## TaNi3GeSi3 in Pm
MACE-MPA-0 (machine-learned potential) results
remark: doubtful: it relaxed to a cell whose proportions differ from the given one's by over 8%
E_form: -0.3 eV/atom

## monoclinic CuNa₂Ge₂O₆ in P2₁/c, No. 14
SevenNet-0 (machine-learned potential) results
E_form: -1.6 eV/atom

## tetragonal In₂MnSr in I4/mmm, No. 139
MACE-MPA-0 (machine-learned potential) results
remark: not the ground state
E_form: 0.0 eV/atom

## hexagonal SnCuNa in P6₃/mmc, No. 194
RPBE results
remark: doubtful: it includes the strain energy of another functional's geometry
E_form: 0.0 eV/atom

## rhombohedral HgMg₄O₅ in R3̄m, No. 166
r2SCAN meta-GGA results
remark: doubtful: it includes the strain energy of another functional's geometry
E_form: -2.4 eV/atom

## orthorhombic In₂PBr in Ima2, No. 46
PET-MAD-S 1.6 (machine-learned potential) results
E_form: -0.3 eV/atom

## YBiTeSe in R3m
DFT-LDA results
E_form: -0.7 eV/atom

## rhombohedral Zn₂SSe in R3m, No. 160
WC results
remark: doubtful: it includes the strain energy of another functional's geometry
E_form: -0.8 eV/atom

## cubic barium titanium oxide in Pm3̄m, No. 221
DFT (PBE) results
E_form: -3.1 eV/atom
measured: BaTiO3 (P4mm): formation enthalpy = -1660 kJ/mol (298 K, Barin's thermochemical tables)

## orthorhombic W₂TaAg in Cmm2, No. 35
PET-OMat-S (machine-learned potential) results
E_form: 0.2 eV/atom

## Rb2LiInCl6 in P4/mmm
DFT (PBEsol) results
E_form: -1.6 eV/atom

## tetragonal Y₂Se₂Te in I4̄m2, No. 119
RPBE results
E_form: -1.5 eV/atom